## litharge (PbO)
r2SCAN+rVV10 results
mh* (harmonic average over directions): 2.677 m0

## monoclinic Ni3Cu7 intermetallic in Cm, #8
BEEF-vdW results
remark: doubtful: it includes the strain energy of another functional's geometry
ΔHf: 0.05 eV atom⁻¹

## tetragonal Sr2Ca2AsBiO in I4mm, #107, (110) biaxial strain, ε = +1.5%
PET-OMat-S+D3(BJ) (machine-learned potential) results
volume: 26.8 Å3/atom

## trigonal LuCuCdAs2 (lutetium copper cadmium arsenide) in P3m1, #156
HSEsol results
calculated electronic band gap: 0.48 eV

## CsCoO2 in Fd-3m
HLE17 results
density of states N(E) averaged over approximately EF ± 0.2 eV: 0.287 states/eV per atom
degree of spin polarisation around EF: -99.94 %
maximum spin magnetic moment on a single atom: 2.827 Bohr magnetons
measured: CsCoO2 (Cmce): ordered moment 2.628 μB (for Co, 300 K, neutron powder diffraction)

## CBrN in Pmmn, on the lattice of CClN
HISS results
calculated smallest direct gap: 6.851 eV

## trigonal Mn2Ga2Se5 (manganese gallium selenide) in P-3m1, #164
DFT-HSE06 results
remark: not the ground state
magnetization M: 1.11 Bohr magnetons per atom

## orthorhombic TiIr2B4 (titanium iridium boride) in Immm, #71
WC results
calculated electronic band gap: 0.00 eV

## monoclinic SnY4SbS2 in P2/m, #10
DFT-r2SCAN results
volume: 25.6 Å3/atom

## orthorhombic GaScYLaC in Pmmm, #47, (001) biaxial strain, ε = -1.6%
PET-OMat-S (machine-learned potential) results
E_strain: 5.646 meV atom⁻¹
average of the two in-plane principal stresses (tension taken as positive): -2.498 GPa

## Ba3GeSe4 in P4/mmm
DFT-PBEsol results
strong-absorption onset (α = 10 μm⁻¹): 1.445 eV
optical reflectance for 589 nm light: 36.61 %
index of refraction n for 589 nm light: 2.890
extinction coefficient k at 589 nm: 1.762
index of refraction n for 193 nm light: 1.786
extinction coefficient k at 193 nm: 1.719

## tetragonal AlBN2 in P-4m2, #115, (110) biaxial strain, ε = -1.5%
DFT-PBEsol results
remark: without LO-TO splitting
highest Γ-point phonon frequency: 1076 cm^-1